Calculated properties

Calculations on CuCoMnO₄ (Cmcm) with DFT-r2SCAN yield a maximum site-projected spin moment of 3.410 μ_B.

Calculations on Hf₃Zr₃N₄ (Cm) (+2% uniaxial strain parallel to [001]) with DFT-PBE yield a calculated bandgap of 0.00 eV.

Calculations on LiLu₄GaS₈ (F4̄3m) with PET-OMat-S (machine-learned potential) yield an atomic volume of 23.0 A^3/atom.

With DFT-PBEsol, we obtain for LuTaO₄ (P2₁) (remark: doubtful) a hole effective mass mh* harmonically averaged over directions of 2.207 mₑ.

Calculations on Gd₃NbO₇ (C222₁) with PBE+U yield a ΔEf of -3.68 eV per atom.

Calculations on a two-dimensional (2D) nanosheet of MoS₂ with DFT-r2SCAN (remark: without LO-TO splitting) yield a top zone-centre optical mode of 468 cm⁻¹.

Calculations on Ba2PbZrO6 (P4/mmm) with MACE-MPA-0 (machine-learned potential) (remark: without LO-TO splitting) yield a top zone-centre optical mode of 677 cm⁻¹.

With PET-OMat-S (machine-learned potential), we obtain for Ir₂PtNiSi₄ (Pm) a min. optical phonon freq. at Γ (imag. as negative) of 75.13 cm⁻¹.

Calculations on In₃AlGa₂N₆ (P31m) with DFT-PBE yield a CBM effective mass of 0.10 mₑ.

With WC, we obtain for PbHgS₂ (P3m1) a min. optical phonon freq. at Γ (imag. as negative) of 12.03 cm⁻¹.

With PET-OMat-S (machine-learned potential), we obtain for L21 VNi₂Sn (remark: not the ground state) a bulk modulus B0 of 153 GPa.

With DFT-PBE, we obtain for a two-dimensional (2D) nanosheet of PdTa₂S₄Se₂ (remark: doubtful: it includes the strain energy of another functional's geometry) a ΔEf of -0.80 eV per atom.

Calculations on BaMg2Sb2 (P-3m1) with GW (G0W0@PBEsol) yield a calculated bandgap of 1.44 eV.

Calculations on ScInN2 (P4/mmm) with optB88-vdW (remark: without LO-TO splitting) yield a top zone-centre optical mode of 496 cm⁻¹.

With DFT-PBEsol, we obtain for SrC2N2S2 (C2/c) (-0.8% uniaxial strain along [010]) a cell parameter a of 9.967 Å, a length of lattice vector b of 6.466 Å, a lattice parameter c of 8.026 Å, a mass per unit volume of 2.617 g/cm3, an average nearest-neighbor distance ⟨dNN⟩ of 1.520 Å and a d_min(C–first shell) of 1.188 Å. In experiments on SrC2N2S2 (C2/c), a = 9.855, b = 6.629, c = 8.196 Å (diffraction, on the paper's own axes).

Calculations on LaYSc₂O₆ (R32) with DFT-PBEsol yield a ΔEf of -3.59 eV per atom.

Calculations on In₃PSb₂ (Imm2) with DFT (LDA) yield a ΔEf of -0.12 eV per atom.

With PBE+D3(BJ), we obtain for SnGeSiN₄ (Pm) (remark: doubtful: it includes the strain energy of another functional's geometry) a ΔEf of -0.26 eV per atom.

With DFT-PBE, we obtain for MgF₂ (Pnma) a calculated lowest direct band-gap energy E_dir of 6.121 eV. Experiment gives MgF2 (P42/mnm) a band gap of 12.2 eV.

With BLYP, we obtain for GaAl₃N₄ (P4̄m2) an atomic volume of 11.3 A^3/atom.

Calculations on TaWMo (Fmm2) (ε_biax = +1.6% in the (001) plane) with DFT (LDA) yield a longest W bond length in the first coordination shell of 2.798 Å and an εzz (z normal to the (001) plane) of -1.471 %.

Calculations on MgAg₂In (Fm3̄m) with r²SCAN+rVV10 yield a calculated bandgap of 0.00 eV.

Calculations on RbOs₂O₆ beta-pyrochlore (-3% uniaxial strain parallel to [001]) with DFT-PBE yield a density of states within about 0.4 eV of the Fermi energy of 0.597 states/eV per atom.

Calculations on C54 TiSi2 (Fddd) (at 16 GPa) with DFT-PBEsol yield a longest Si bond length in the first coordination shell of 2.679 Å and a volumetric strain of -8.356 %.